Calculated properties

Cu₂MgSiS₄ (I4̄2m) by r²SCAN => volume 18.6 Å³/atom; vs expt.: Cu2MgSiS4 (Pmn21): volume 18.83 Å³/atom (293 K, diffraction)